Calculations on the Ti-Mn-Fe compound Ti<sub>2</sub>MnFe (Fm-3m) with PET-OMat-S (machine-learned potential) yield a volume of 13 Å³ per atom.
Calculations on RaSrSTe (R3m) with r²SCAN+rVV10 yield a volume of 36 Å³ per atom.
Calculations on rock-salt CdO (biaxially strained by +0.8% in the (001) plane) with LDA yield a volume of 13 Å³ per atom. When unstrained CdO (Fm-3m) is measured, the volume is 12.94 Å³/atom (diffraction).
With PET-OMat-S (machine-learned potential), we obtain for Fe2CoNi2Ir7 (Cmm2) a volume of 13 Å³ per atom.
With mBEEF, we obtain for PtCuGaAl (F-43m) a volume of 14 Å³ per atom.
Calculations on ordered Sn<sub>0.25</sub>Ge<sub>0.75</sub>S (Pmmm) (pressurized to 1.5 GPa) with GGA-PBEsol yield a volume of 20 Å³ per atom.
With optB88-vdW, we obtain for niobium cobalt phosphide (Nb<sub>4</sub>CoP) (P4/mcc) a volume of 16 Å³ per atom. As measured, Nb4CoP (P4/mcc) has a volume of 15.58 Å³/atom (diffraction).
Calculations on the Nb-Al-Mo compound NbAlMo<sub>6</sub> (P4/mmm) (biaxially strained by +4.5% in the (001) plane) with PET-OMat-S (machine-learned potential) yield a volume of 17 Å³ per atom.
With HSE, we obtain for Ge2TeS3 (C2) (-1% uniaxial strain along [010]) a volume of 28 Å³ per atom.
Calculations on tantalum oxide (TaO<sub>2</sub>) (P-3m1) with r²SCAN+rVV10 yield a volume of 12 Å³ per atom. Experimentally, TaO2 (I41/a) has a volume of 11.31 Å³/atom (diffraction).
With vdW-DF2, we obtain for cobalt ruthenium nickel silicide (CoRu<sub>2</sub>Ni<sub>3</sub>Si<sub>6</sub>) (P4mm) a volume of 13 Å³ per atom.
Calculations on MoOBr<sub>4</sub> (I4) with LDA yield a volume of 22 Å³ per atom.